LDA run on Ir3Ge7-type molybdenum antimonide finished: volume per atom = 21.4 A^3/atom
WC run on orthorhombic HfSi (hafnium monosilicide) [No. 65] finished: volume per atom = 17.2 A^3/atom; vs experiment: HfSi (Pnma): volume 16.97 Å³/atom (diffraction)
SevenNet-l3i5 (machine-learned potential) run on rhodplumsite (Rh3Pb2S2) finished: volume per atom = 19.7 A^3/atom
PBE+D3(BJ) run on monoclinic ordered BiSbSe1.5Te1.5 [No. 8], (001) plane strained biaxially by -1.5% finished: volume per atom = 29.4 A^3/atom